Calculated properties

Li3In(100) surface (space group I4/mmm), 8.4 Å film
functional: r²SCAN
near-Fermi-level density of states (DOS, window half-width ≈ 0.2 eV): 0.396 states/eV per atom

As2S3 (space group P-1), freestanding sheet, 2 layers
functional: r²SCAN
valence band maximum below the vacuum level: 5.77 eV

tetragonal SrTiO3(100) surface, 5.6 Å film
functional: PBE
valence band maximum below the vacuum level: 5.44 eV
experiment: SrTiO3 (cubic perovskite, Pm-3m): ionisation energy = 7.5 eV ((001) face, photoelectron spectroscopy)

VSnS4 (space group C2/m)
functional: PBE+D3(BJ)
E_form: -0.64 eV per atom

ZrPI, neutral Zr vacancy in a sheet, 36-atom cell
functional: PBE0@PBE
remark: doubtful
computed largest energy gap near the Fermi level: 1.367 eV

LiZrNbCu (space group Pmm2)
functional: MACE-MPA-0 (machine-learned potential)
Voigt–Reuss–Hill shear modulus: 24.94 GPa
modulus of elasticity (Hill average): 68.29 GPa

Ti2CN(11-20) surface (space group R-3m), 8.9 Å film
functional: PBEsol
remark: doubtful: it includes the strain energy of another functional's geometry
surface formation energy: 3.66 J/m^2

C40 WSi2
functional: r2SCAN+rVV10+SOC
volume per atom: 13.3 Å3/atom
experiment: WSi2 (I4/mmm): volume = 13.48 Å³/atom (diffraction)

WMo(010) surface (space group Cmmm), 4.5 Å film
functional: r²SCAN
near-Fermi-level density of states (DOS, window half-width ≈ 0.2 eV): 0.977 states/eV per atom

L10 NiCu(110) surface (space group P4/mmm), 3.4 Å film
functional: PET-OMat-S (machine-learned potential)
surface formation energy: 2.01 J/m^2

RuCoSi2 (space group P2_1)
functional: PBEsol
unit-cell edge length a: 4.560 angstrom
lattice parameter b: 4.561 angstrom
c: 4.567 angstrom
crystal density: 7.559 g/cm³
average nearest-neighbor distance: 2.322 angstrom
lattice angle β of the conventional cell: 90.23 °

GaTeCl (space group Pnnm), freestanding sheet, 1 layer
functional: SCAN
remark: doubtful: it includes the strain energy of another functional's geometry
E_form: -0.79 eV per atom

CoNi3Si8 (space group Pmmm), substitutional Zn on the Ni site (site 2 of 2), 1 in 6
functional: PBEsol
ΔE_sub: 3.27 eV

IrCo2Ga3(110) surface (space group P4/mmm), 6.2 Å film
functional: PBEsol
E_vac − EF: 4.98 eV

TiPtSi(001) surface (space group Pnma), 11.1 Å film
functional: PBE
surface formation energy: 2.24 J/m^2

HgCdSe2, (11-20)-oriented slab, about 9 Å thick
functional: PBE
valence band maximum below the vacuum level: 5.67 eV

NaCl-type SnSe(001) surface, 9.0 Å film
functional: r²SCAN
average nearest-neighbor distance: 2.898 angstrom
film thickness t from the outermost nuclear positions: 5.808 angstrom
smallest interatomic separation: 2.891 angstrom

PdFe (space group R-3m)
functional: PBE
near-Fermi-level density of states (DOS, window half-width ≈ 0.2 eV): 0.921 states/eV per atom
Fermi-surface average of vF: 3.655 10⁵ m/s
spin polarisation of the electronic states near the Fermi level: -69.41 %
largest local spin magnetic moment μ_spin: 2.914 Bohr magnetons
experiment: PdFe (CuAuI type, P4/mmm): ordered moment = 2.85 μB (for Fe)

Hf2S(10-10) surface (space group P6_3/mmc), 11.7 Å film
functional: PBE
surface formation energy: 2.04 J/m^2

wurtzite CdS(10-10) surface (space group P6_3mc), 10.7 Å film
functional: r²SCAN
surface formation energy: 0.42 J/m^2

Mg3CdHgSSe4 (space group Pm)
functional: LDA
computed band gap: 0.51 eV

Bi4TeSe (space group P-3m1)
functional: PBEsol
near-Fermi-level density of states (DOS, window half-width ≈ 0.4 eV): 0.464 states/eV per atom

PbSnSe2Te (space group R3m), substitutional I on the Te site, 1 in 7
functional: r2SCAN+rVV10
near-Fermi-level density of states (DOS, window half-width ≈ 0.4 eV): 0.419 states/eV per atom

RuTiO4(010) surface (space group Cmmm), 13.3 Å film
functional: WC
remark: doubtful
E_vac − EF: 5.81 eV

WTaS4 (space group P-6m2), substitutional Sb on the S site (next to 3 W), 1 in 16
functional: PBE+D3(BJ)
ΔE_sub: 2.57 eV

SnSi2CGe2(11-20) surface (space group P3m1), 3.8 Å film
functional: PBEsol
average nearest-neighbor distance: 2.129 angstrom
film thickness t from the outermost nuclear positions: 2.761 angstrom
smallest interatomic separation: 1.796 angstrom

NiCoO2 (space group R-3m)
functional: LDA
near-Fermi-level density of states (DOS, window half-width ≈ 0.4 eV): 0.701 states/eV per atom

ScInN2 (space group I4_1/amd)
functional: LDA
volume per atom: 11.7 Å3/atom

GeSi15 (space group Cm), neutral Si vacancy (site 8 of 15), 48-atom cell, Si-rich
functional: PBEsol
defect formation enthalpy ΔHf: 2.75 eV

Si7C (space group R3), substitutional Al on the C site, 1 in 4
functional: RPBE
remark: doubtful: it includes the strain energy of another functional's geometry
ΔE_sub: -0.38 eV

Mg2Hf3O8 (space group P63mc)
functional: r²SCAN
E_form: -3.53 eV per atom

InGa2AlAs4 (space group Pm), neutral As vacancy (next to 3 Ga and 1 In), 32-atom cell
functional: PBE+D3(BJ)
remark: doubtful
net μ_spin per cell: 0.162 Bohr magnetons
largest local spin magnetic moment μ_spin: 0.017 Bohr magnetons